When Cd1 Ge2 O6 Zn1 (R3) is calculated with AM05, the calculated smallest valence-to-conduction band gap at the same k-point is 1.988 eV.
When the tantalum niobium phosphide TaNb₂P₃ (I4/mmm) (under 4 GPa pressure) is calculated with AM05, the density of states N(E) averaged over approximately E_F ± 0.2 eV is 0.724 states/eV per atom.
When a free-standing 2D crystal of Pt1 S1 Se3 Zr1 is calculated with GGA-PBE (remark: doubtful), the electron affinity is 4.83 eV.
We ran LDA on the magnesium zinc oxide Mg₃ZnO₄ (P4/mmm) ([001] axis strained uniaxially by -4.5%) and found that its average lateral strain is 1.382 %.
We ran PBE+D3(BJ)-ATM on the gold niobium selenide Au₃NbSe₄ (P4̄3m) and found that its atomic volume is 27.1 Å3/atom.
When AuAg3 (Pmmn) (+1.2% uniaxial strain along [010]) is calculated with GGA-PBE, the density of states N(E) averaged over approximately E_F ± 0.2 eV is 0.238 states/eV per atom.
When the scandium indium gallium oxide Sc₂InGaO₆ (P3̄m1) is calculated with GGA-PBE, the length of lattice vector a is 3.394 Å, the cell parameter along the c axis is 12.57 Å, the ρ_calc is 4.905 g/cm^3 and the mean NN distance is 2.081 Å.
When Bi2 Sb2 Sn1 Te7 (P3̄m1) (under 0.5 GPa pressure) is calculated with PBE+D3(BJ), the length of lattice vector a is 4.337 Å, the cell parameter along the c axis is 23.49 Å, the ρ_calc is 7.263 g/cm^3, the mean NN distance is 3.067 Å, the minimum distance from Te to its nearest neighbors is 3.016 Å and the longest Te–neighbour distance in the first coordination sphere is 3.238 Å.
We ran RPBE+SOC on Nb₃Mo₃PtAl intermetallic (R3) (uniaxially strained by +2% along [0001], zero transverse strain) and found that its density of states N(E) averaged over approximately E_F ± 0.2 eV is 1.244 states/eV per atom.
When AgCuAl intermetallic (I4mm) (under 16 GPa pressure) is calculated with r²SCAN, the atomic volume is 13.0 Å3/atom.
Measurements on unstrained Sn (grey tin, Fd-3m) find a density of 5.75 g/cm³ (293 K). Measurements on unstrained Sn (grey, Fd-3m) find a = 6.49 Å (293 K). When alpha-elemental tin (Fd3̄m) ((111) in-plane biaxial strain of -1%) is calculated with LDA, the length of lattice vector a is 6.450 Å, the ρ_calc is 5.879 g/cm^3, the mean NN distance is 2.790 Å, the minimum distance from Sn to its nearest neighbors is 2.790 Å, the longest Sn–neighbour distance in the first coordination sphere is 2.801 Å and the relative change in the (111) interplanar spacing is 0.739 %.
We ran GGA-PBE on Mg2 S1 Te2 Zn1 (P3m1) and found that its ΔH_f is -0.75 eV per atom.
We ran GGA-PBE on SrCeO3 (P3m1) (-1% biaxial strain in the (0001) plane) and found that its static k value is 25.8.
When TiNbAl6 (C2/m) is calculated with PET-OMat-S (machine-learned potential), the arithmetic mean of the Voigt and Reuss shear moduli is 85.60 GPa, the VRH Young's modulus is 205.6 GPa, the Poisson's ratio (Hill) is 0.201, the polycrystalline longitudinal elastic wave velocity v_l is 7.621 km/s, the transverse acoustic velocity v_T in polycrystalline form is 4.661 km/s and the Debye temperature from elastic constants is 608.8 K.
When Mo2RuN3 (Cmc21) is calculated with MACE-MPA-0 (machine-learned potential), the atomic volume is 9.8 Å3/atom.
In experiments on PbCl2 (Pnma), the volume is 25.91 Å³/atom (diffraction). We ran LDA on PbCl2 (P63mc) and found that its atomic volume is 26.3 Å3/atom.
We ran GGA-PBE on Sn₄CuAu₃ intermetallic (P3̄m1) ((0001) in-plane biaxial strain of -2%) and found that its length of lattice vector a is 4.272 Å, its cell parameter along the c axis is 11.17 Å, its ρ_calc is 10.63 g/cm^3, its mean NN distance is 2.758 Å, its minimum distance from Sn to its nearest neighbors is 2.751 Å and its longest Sn–neighbour distance in the first coordination sphere is 2.874 Å.
When the hafnium tantalum silicide HfTaSi₄ (Pmma) is calculated with GGA-PBE, the density of states N(E) averaged over approximately E_F ± 0.4 eV is 0.378 states/eV per atom.
When the tungsten molybdenum selenide WMoSe₄ (Pmma) ((001) in-plane biaxial strain of +1%) is calculated with GFN1-xTB (tight binding), the energy relative to the unstrained structure is 1.425 meV/atom and the half-trace of the in-plane stress tensor (compression negative) is 1.140 GPa.
We ran GGA-PBE on the magnesium zinc oxide Mg₅ZnO₆ (C2/m) and found that its ΔH_f is -2.49 eV per atom.
When CuPt-ordered In₂AsSb is calculated with GGA-PBE, the ΔH_f is -0.17 eV per atom.
We ran HSE06 on the indium gallium aluminum oxide InGa₂AlO₆ (Cm) and found that its calculated smallest valence-to-conduction band gap at the same k-point is 4.088 eV.
When the platinum nickel silicide PtNi₃Si₄ (Pmc2₁) ((001) in-plane biaxial strain of +3%) is calculated with GGA-PBE, the atomic volume is 13.4 Å3/atom.
We ran r²SCAN on the strontium lithium manganese arsenide SrLiMnAs₂ (I4̄m2) and found that its calculated energy gap is 0.00 eV.
When Nb2Se5 (P2/m) is calculated with SevenNet-0 (machine-learned potential), the lowest zone-center optical phonon frequency (negative if imaginary) is -33.68 1/cm.
When beta-tridymite SiO2 (P63/mmc) (+0.8% biaxial strain in the (10-10) plane) is calculated with BKS (force field), the energy relative to the unstrained structure is 1.650 meV/atom and the half-trace of the in-plane stress tensor (compression negative) is 1.945 GPa.
We ran LDA on the manganese zirconium tin oxide Mn₂ZrSnO₆ (R3) and found that its electron effective mass is 0.40 m_e.
We ran GGA-PBE on the aluminum indium nitride Al₂InN₃ (P3̄m1) and found that its atomic volume is 9.9 Å3/atom.
When Bi2 Na2 O3 S1 (Imm2) (under 2 GPa pressure) is calculated with GGA-PBE, the atomic volume is 19.6 Å3/atom.
We ran GGA-PBEsol on the niobium sulfide Nb₂S₅ (I4/mmm) (under 2 GPa pressure) and found that its density of states N(E) averaged over approximately E_F ± 0.2 eV is 0.424 states/eV per atom.
When Bi2 Cl1 O4 Y1 (P4/mmm) ([001] axis strained uniaxially by +0.75%) is calculated with revTPSS, the hole effective mass (harmonic mean over directions) is 0.950 m_e, the energy relative to the unstrained structure is 0.153 meV/atom and the uniaxial tensile stress (negative in compression) is 0.598 GPa.
We ran PBEsol0 on the scandium indium oxide ScIn₃O₆ (R3) and found that its calculated energy gap is 4.34 eV.